Calculations on the V_Si–Sb_Si pair in zinc-blende SiGe (alloy in an ordered configuration) with HSE (remark: Sb_Si–v_Si(+1) can rearrange into a lower defect; Sb_Si–v_Si(0) can rearrange into a lower defect; Sb_Si–v_Si can rearrange into a lower defect) yield a (+1/0) level relative to the valence band maximum of 0.26 eV and a (+1/0) level's depth below the conduction band minimum of 0.83 eV.
Calculations on the (100) surface of Mg6In5Sn (Immm) (ending in Mg6In5Sn over Mg6In5Sn) with r²SCAN yield a workfunction of 3.95 eV.
Calculations on the Fe_Y defect in orthorhombic AgYBaSe3 (Cmcm) with DD-RSH-CAM yield a (0/-1) level relative to the valence band maximum of 0.57 eV and a (0/-1) level's depth below the conduction band minimum of 1.82 eV.
Calculations on a (100) slab of orthorhombic Cd2MgSe2S (Cmc2_1) (CdSe-terminated, with MgS beneath) with r2SCAN+rVV10 yield a surface formation energy of 0.47 J/m².
Calculations on the (01-12) surface of alpha-Ga2O3 (R-3c) (ending in O over Ga) with r²SCAN yield a surface formation energy of 1.53 J/m².
With r2SCAN+rVV10, we obtain for the (110) surface of HgCd7Te8 (F-43m) (ending in HgCd3Te4 over Cd4Te4, from the bulk band edges) a CBM depth below vacuum of 4.62 eV.
With r²SCAN, we obtain for a (10-10) slab of hexagonal Ba3IrC3N3 (P6_3/m) (N-terminated, with Ba beneath, from the bulk band edges) a CBM depth below vacuum of 1.32 eV.
Calculations on Ag2CoF6 (P42/mnm) with r2SCAN+U yield an Ag magnetic moment of -0.28 μ_B and a Co magnetic moment of 3.04 μ_B.
Calculations on a (100) slab of inverse Heusler NiFe2Si (FeNi-terminated, with FeSi beneath and, on the other side, FeSi-terminated, with FeNi beneath) with r²SCAN yield a mean surface excess energy per unit area of 2.51 J/m² and a tensile surface stress averaged over both faces and all in-plane directions of 2.8 N/m.
With r2SCAN+rVV10, we obtain for the (110) surface of CsHg5Cl11 (C2/m) (ending in Cl (out of HgCl) over Hg and, on the other side, ending in Cl over Hg (out of HgCl) and Cl) a mean surface excess energy per unit area of 0.24 J/m² and a tensile surface stress averaged over both faces and all in-plane directions of 0.0 N/m.
With r2SCAN+rVV10, we obtain for monoclinic vanadium pentoxide (C2/m) a V/N of 12.3 A^3/atom. As measured, it has a volume of 12.42 Å³/atom (diffraction).
With r²SCAN, we obtain for a self-localized electron in orthorhombic CdMg2S3 (Fdd2) (remark: no self-trapped carrier was found) an energy gain upon self-trapping of 0.00 eV.
With r²SCAN, we obtain for a (10-1) slab of monoclinic Bi2CaO4 (C2/m) (O-terminated, with O and Bi beneath, from the bulk band edges) an ionization potential (IP) of 6.32 eV.
With r²SCAN, we obtain for a neutral Li vacancy in LiTa3O8 (C2/c) (Li-rich) a ΔEf without atomic relaxation of 6.33 eV and a Δμ_tot of 1 μ_B.
Calculations on the K_Sn defect in monoclinic Sn2PaK3S6 (C2/m) with HSE yield a (0/-1) level relative to the valence band maximum of 0.02 eV and a (0/-1) level's depth below the conduction band minimum of 2.04 eV.
With r²SCAN, we obtain for a (001) slab of tetragonal In5NiCa (P4/mmm) (terminated by 2 In, with Ni beneath and, on the other side, CaIn-terminated, with 2 In beneath) a mean surface excess energy per unit area of 0.63 J/m² and a tensile surface stress averaged over both faces and all in-plane directions of 1.7 N/m.